Calculated properties

Q: What does PET-OMat-S (machine-learned potential) give for ScLa in P-6m2?
A: The cell volume per atom is 31 Å³ per atom.

Q: What does r2SCAN+D3(BJ)-ATM give for trigonal Ag2 Cs1 O8 P2 Sc1 in P-3m1, no. 164?
A: The E_form is -2.3 eV/atom.

Task: estimate the r2SCAN result for monoclinic Cd1 In2 S2 Se2 in C2, no. 5.
Answer: average distance from S to its 3 nearest neighbors 2.512 Å

Task: estimate the r2SCAN result for rhombohedral Cu1 Ge1 Sb1 Te1 in R3m, no. 160 (at the lattice parameters of CuGeAsTe).
Answer: lowest optical-branch frequency at the BZ center (negative for an imaginary mode) 32.81 cm-1

Q: What does r2SCAN give for rhombohedral Al3 As6 Ga4 P1 in R3m, no. 160 (under uniaxial strain of -3% in the [0001] direction)?
A: The cell volume per atom is 22 Å³ per atom.

Task: estimate the r2SCAN result for cubic Mn1 O6 Sr2 Zr1 in Fm-3m, no. 225 (remark: not the ground state).
Answer: lowest optical-branch frequency at the BZ center (negative for an imaginary mode) -88.72 cm-1

Q: What does rVV10 give for alpha-antimony(III) telluride (strained +2.4% in shear between [1-100] and [11-20])?
A: The lowest optical-branch frequency at the BZ center (negative for an imaginary mode) is 44.14 cm-1.

Q: What does LDA give for rhombohedral Ca1 Se1 Te3 Zn3 in R3m, no. 160 (remark: doubtful: the cell is unstable against strain in DFT)?
A: The C11 is 73.92 GPa, the C12 is 38.89 GPa, the C13 is 31.81 GPa, the C33 is 88.77 GPa and the C44 is -13.85 GPa.

Task: estimate the r2SCAN+SOC result for trigonal Ba1 Cu2 Mg1 P2 in P-3m1, no. 164 (+0.5% (11-20) biaxial strain).
Answer: calculated bandgap energy 0.0 eV

Q: What does PBEsol give for tetragonal Ru1 Ti2 in I4/mmm, no. 139 (remark: doubtful: it relaxed to a cell whose proportions differ from the given one's by over 8%)?
A: The N(E) within ~0.4 eV of E_F is 1.004 states/eV per atom and the highest zone-center phonon frequency of the computed cell is 335.0 cm-1.

Task: estimate the PBEsol result for monoclinic Ba1 Cu2 Se1 Si1 Te3 in Cm, no. 8.
Answer: mean bond length between the Cu site and its 4 nearest neighbours 2.605 Å

Q: What does r2SCAN give for rhombohedral Ag1 I1 Pb1 Se1 in R3m, no. 160 (remark: without LO-TO splitting)?
A: The top zone-centre optical mode is 136 cm-1.

Task: estimate the SevenNet-l3i5 (machine-learned potential) result for orthorhombic Co1 Mo4 Nb1 in Cmm2, no. 35 (remark: without LO-TO splitting).
Answer: top zone-centre optical mode 227 cm-1

Q: What does PBEsol give for monoclinic Au1 La1 S2 in P2_1/m, no. 11 (under uniaxial strain of +3.6% in the [100] direction)?
A: The cell volume per atom is 31 Å³ per atom.

Task: estimate the PBEsol result for PtSi in P4/nmm.
Answer: E_form -0.7 eV/atom
Experimentally, PtSi (Pnma) has a formation enthalpy of -120 kJ/mol, or -0.62 eV/atom (298.15 K).

Q: What does HSE06 give for tetragonal Lu1 Mg2 Sr1 in P4/mmm, no. 123 (remark: doubtful: it includes the strain energy of another functional's geometry)?
A: The E_form is 0.0 eV/atom.

Q: What does LDA give for trigonal Bi3 Ga3 In1 P1 in P3m1, no. 156 (remark: doubtful: it includes the strain energy of another functional's geometry)?
A: The E_form is 0.1 eV/atom.

Q: What does HSE06 give for tetragonal Mo1 Sc2 Si5 in I4mm, no. 107?
A: The calculated bandgap energy is 0.0 eV.

Q: What does r2SCAN give for tetragonal Hf1 Nb2 O10 W1 in P4mm, no. 99?
A: The average electron effective mass is 0.91 m₀.

Task: estimate the PET-OMat-S (machine-learned potential) result for tetragonal As6 Ca3 W2 in I4/mmm, no. 139.
Answer: lowest optical-branch frequency at the BZ center (negative for an imaginary mode) -77.20 cm-1

Q: What does PBEsol+DMFT give for monoclinic Ni1 O16 V4 Zn5 in C2/m, no. 12?
A: The largest lasting magnetic moment of any d shell in the paramagnetic regime is 1.842 μB and the highest instantaneous on-site magnetic moment of the d electrons is 1.891 μB.

Q: What does r2SCAN+rVV10 give for Zr3Al in P63/mmc?
A: The E_form is -0.3 eV/atom.

Task: estimate the PBEsol result for trigonal Br6 Sc1 Sn1 Tl1 in P312, no. 149 (under uniaxial strain of +0.75% in the [1-100] direction).
Answer: mean electronic dielectric constant ε_∞ 4.692 and orientationally averaged refractive index in the long-wavelength limit 2.166

Q: What does PBEsol give for BaSr4 in R-3m?
A: The E_form is 0.0 eV/atom.